At the DFT-PBEsol level, the cesium gold bromide Cs3Au2Br (space group #123) shows a bulk elastic modulus of 15 GPa.
At the MACE-MPA-0 (machine-learned potential) level, intermetallic Ni6Ga4AlTl (space group #139) shows a bulk elastic modulus of 141 GPa.
According to MACE-MPA-0 (machine-learned potential), the rubidium gold indium bromide Rb2AuInBr4 (space group #10) has a bulk elastic modulus of 8 GPa.
In the lab, MgS (Fm-3m) shows a bulk modulus of 78.9 GPa (powder, high-pressure equation of state). At the DFT-r2SCAN level, wurtzite MgS (from an initial WZ structure) shows a bulk elastic modulus of 61 GPa.
According to DFT-PBEsol, TlGaCl2F4 (space group #12) has a bulk elastic modulus of 25 GPa.
According to EAM (force field), intermetallic CoCu5 (space group #65) has a bulk elastic modulus of 132 GPa.
At the DFT-PBEsol level, BaCdSn2Te4 (space group P2/m) shows a bulk elastic modulus of 42 GPa.
At the HSE06+D3(BJ) level, the titanium tin telluride TiSn2Te6 (space group #162) shows a bulk elastic modulus of 45 GPa.